First-principles data

## hexagonal aluminium monosulfide [P6<sub>3</sub>/mmc]
optB86b-vdW results
cell volume per atom: 22 Å3/atom

## tetragonal ZnBeSe<sub>2</sub> [I-42d]
r2SCAN+rVV10 results
cell volume per atom: 20 Å3/atom

## monoclinic Ba<sub>5</sub>ScO<sub>6</sub> [C2/m]
r²SCAN results
cell volume per atom: 19 Å3/atom

## NpAl2Ge [P4/mmm]
r²SCAN results
cell volume per atom: 19 Å3/atom

## AgCuZnSiTeS3 [P1]
r²SCAN results
cell volume per atom: 21 Å3/atom

## Ag2HgSnTeSe3 [P1]
r²SCAN results
cell volume per atom: 30 Å3/atom

## rhombohedral Sb<sub>6</sub>O<sub>8</sub>Te [R-3]
HSE06 results
cell volume per atom: 20 Å3/atom

## rhombohedral KHoS<sub>2</sub> [R-3m]
r²SCAN results
cell volume per atom: 25 Å3/atom
experiment: volume = 25.39 Å³/atom (303 K, diffraction)

## Cs4CaI6 [R-3c]
r2SCAN+rVV10 results
cell volume per atom: 50 Å3/atom

## orthorhombic IrIn<sub>16</sub>Ga<sub>15</sub>Sb<sub>32</sub> [Imm2]
r2SCAN+rVV10 results
cell volume per atom: 31 Å3/atom

## orthorhombic Bi<sub>2</sub>Au<sub>4</sub>O<sub>5</sub> [Pnna]
HSE06 results
cell volume per atom: 17 Å3/atom

## lithium strontium hexafluoroaluminate (LiSAF)
r2SCAN+rVV10 results
cell volume per atom: 12 Å3/atom